Simulation summary

Crystal, Space group, Case, expt., Theory, Remark, Work function [eV]
ZrHf2Se3Te3, "Cm, no. 8", "sheet, 2 layers", -, PBE+D3(BJ), -, 4.92
BaAl4, I4/mmm, "(100) surface, 9.0 Å film", -, DFT (PBEsol), -, 3.53
Ge, P63/mmc, "(0001) surface, 5.0 Å film", Ge (Fd-3m): work function 5.02 eV (photoemission), r²SCAN+SOC, -, 4.30
NbSe2 (niobium(IV) selenide), "P6_3/mmc, no. 194", "sheet, 2 layers", NbSe2 (P63/mmc): work function 5.9 eV, PBE+D3(BJ), -, 5.55
WPBr, "R3m, no. 160", "sheet, 2 layers", -, PBE+D3(BJ), doubtful, 5.67
hcp titanium(0001) surface, -, 9.2 Å film, work function 4.45 eV ((0001) face), DFT (PBEsol), -, 4.55
PdNiSi2 (palladium nickel silicide), "Pmn2_1, no. 31", "(100) slab, 11.9 Å film", -, DFT (PBE), -, 4.64
L12 NbRu3, Pm-3m, "(111) surface, 9.0 Å film", -, DFT (PBE), -, 4.65
Nb2WCN2, P3m1, "(11-20) surface, 8.8 Å film", -, DFT (PBE), -, 4.23
L12 Al3Li(111) surface, -, 20.9 Å film, -, DFT (PBE), -, 3.95
intermetallic FeCo2Zn(110) surface, "P4/mmm, no. 123", 8.1 Å film, -, DFT (PBE), -, 4.77
Ta2NbN3 (tantalum niobium nitride), "P-62m, no. 189", "(10-10) slab, 13.5 Å film", -, DFT (PBEsol), -, 4.68
MnP-type platinum monosilicide(100) surface, -, 11.1 Å film, PtSi (Pnma): work function 4.97 eV, PW91, -, 5.01
ordered Zr0.25Ti0.75N(010) surface, "C2/m, no. 12", 4.6 Å film, -, DFT (PBEsol), -, 3.15
TaC (tantalum(IV) carbide), -, "(110) film, about 8 Å thick, with W for the outermost Ta", -, DFT (r2SCAN), -, 4.71
rock-salt stannous selenide(110) surface, "Fm-3m, no. 225", 6.3 Å film, SnSe (Pnma): work function 3.9 eV, DFT (PBE), -, 4.12
SbVTe4, -, sheet, -, DFT (PBE), -, 4.94
intermetallic CuSc(010) surface, "Cmcm, no. 63", 4.9 Å film, -, DFT (PBEsol), -, 3.58
ZrTaIr2Si2, Pmn21, "(100) surface, 5.8 Å film", -, DFT (PBE), -, 4.54
pyrite copper disulphide(001) surface, -, 5.7 Å film, -, DFT-LDA, -, 5.52
gamma-zirconium monohydride(101) surface, -, 8.2 Å film, -, DFT (PBEsol), -, 3.96
2H-metallic silver(0001) surface, -, 7.1 Å film, "Ag (phase not stated): work function 4.5 eV (approximate value, before Cs deposition)", r²SCAN+D3(BJ), doubtful, 4.51
intermetallic MoPt2(001) surface, "Immm, no. 71", 12.4 Å film, -, DFT (PBEsol), -, 5.55
3R-niobium(IV) sulfide, "R3m, no. 160", "sheet, 2 layers", -, PBE+D3(BJ), -, 6.06